* delta3-MoN, (0001)-plane biaxial strain: -1%: MACE-MPA-0 (machine-learned potential) (remark: doubtful) volume per atom 9.8 A^3/atom; vs measured: unstrained MoN (P63mc): volume 10.01 Å³/atom (diffraction)
* hexagonal InAl₃C₃ (space group P6̄m2, No. 187): DFT-PBEsol volume per atom 13.5 A^3/atom
* monoclinic In₃PAsSb (space group Cm, No. 8), (100)-plane biaxial strain: +2.4%: SevenNet-l3i5 (machine-learned potential) volume per atom 31.6 A^3/atom
* hexagonal Ti₂V₂AlN₃ (space group P6₃mc, No. 186), P = 12 GPa: GFN1-xTB (tight binding) volume per atom 8.8 A^3/atom
* orthorhombic Ge₂SiC (space group Pmm2, No. 25), P = 9 GPa: PET-MAD-S 1.6 (machine-learned potential) volume per atom 15.6 A^3/atom
* monoclinic PtNiGeSi (space group Pm, No. 6), [010] axis strained uniaxially by +0.75%: PET-OMat-S (machine-learned potential) volume per atom 14.2 A^3/atom
* orthorhombic MgCoGeO₄ (space group Imma, No. 74): MACE-MPA-0 (machine-learned potential) volume per atom 10.8 A^3/atom
* hexagonal CeNiAs (space group P6₃/mmc, No. 194): DFT-PBEsol volume per atom 18.5 A^3/atom
* orthorhombic Ge₇Sn₃ (space group Imm2, No. 44): SevenNet-l3i5 (machine-learned potential) volume per atom 26.9 A^3/atom
* trigonal In₄PAsSb₂ (space group P3m1, No. 156), (0001)-plane biaxial strain: -0.75%: DFT (r2SCAN) volume per atom 30.7 A^3/atom
* Ni3Cu4 (space group C2/m), +1% uniaxial strain along [010]: DFT-PBEsol volume per atom 11.0 A^3/atom
* trigonal Ag₉Au₅ (space group P3m1, No. 156): DFT-PBEsol volume per atom 16.8 A^3/atom
* AgNbS3 (space group R3c): MACE-MPA-0+D3(BJ) (machine-learned potential) volume per atom 19.7 A^3/atom
* cubic AgNi₂Sn (space group Fm3̄m, No. 225): DFT-PBEsol volume per atom 14.1 A^3/atom
* tetragonal PbTiO₃ (space group P4mm, No. 99), [001] axis strained uniaxially by -1.6%: PET-OMat-S (machine-learned potential) volume per atom 13.9 A^3/atom; vs measured: unstrained PbTiO3 (P4mm): volume 12.63 Å³/atom (diffraction)
* trigonal RuNi₃Si₂ (space group P3̄m1, No. 164): PET-OMat-S (machine-learned potential) volume per atom 11.5 A^3/atom
* tetragonal ThAl₄C₄ (space group I4/m, No. 87): DFT-PBEsol volume per atom 12.4 A^3/atom
* hexagonal SiC (space group P6̄m2, No. 187): PET-OMat-S (machine-learned potential) volume per atom 9.1 A^3/atom; vs measured: SiC (24-layer polytype, R3m): volume 10.37 Å³/atom (diffraction)
* HgZnSeTe (space group Amm2): DFT-PBE volume per atom 27.0 A^3/atom
* orthorhombic Sc₂In₃AlN₆ (space group Amm2, No. 38), [010] axis strained uniaxially by -1.5%: PET-MAD-S 1.6 (machine-learned potential) volume per atom 11.4 A^3/atom
* tetragonal NaAg₂SbS₄ (space group I4̄2m, No. 121): PET-OMAD-S (machine-learned potential) volume per atom 24.5 A^3/atom
* tetragonal NbP (space group I4₁md, No. 109): DFT-PBE volume per atom 16.0 A^3/atom
* monoclinic Sr₂SiN₂Cl₂ (space group C2/m, No. 12): r2SCAN+rVV10 volume per atom 22.4 A^3/atom
* tetragonal Sr₂IrO₄ (space group I4/mmm, No. 139), P = 1.5 GPa: PET-MAD-S 1.6 (machine-learned potential) volume per atom 13.7 A^3/atom; vs measured: Sr2IrO4 (I41/acd) at ambient pressure: volume 13.89 Å³/atom (diffraction)